Simulation summary

compound, space group, system, functional, theoretical energy band gap [eV], experimental value
NaSbTe2, R-3m, "(11-20) surface, 6.5 Å film", PBE0@PBE, 1.10, "bulk NaSbTe2 (alloy, Fm-3m): band gap = 0.47 eV"
monoclinic ScYO3, "C2/m, #12", -, PBEsol, 3.83, ScYO3 (amorphous): band gap = 6.0 eV (film)
BeZnO2, P3m1, "(11-20) surface, 4.5 Å film", HSE06@PBE, 4.36, -
wurtzite ZnSe (11-20) surface, -, t_film = 6.1 Å, PBEsol+D3(BJ), 2.27, "bulk ZnSe (wurtzite, P63mc): band gap = 2.8 eV (300 K, direct)"
orthorhombic ordered AlP0.6As0.4 (100) surface, "Imm2, #44", t_film = 5.9 Å, r2SCAN, 0.56, -
orthorhombic WHfS4, "Imma, #74", -, RPBE, 0.00, -
tetragonal NbSiAs (100) surface, "P4/nmm, #129", t_film = 5.2 Å, PBEsol, 0.00, "bulk NbSiAs (PbFCl type, P4/nmm): band gap = 0 eV (a metal, no gap)"
rhombohedral CdI2, "R3m, #160", "sheet, 3 ML", PBE+D3(BJ), 2.28, bulk CdI2 (phase not stated): band gap = 3.1 eV (bulk)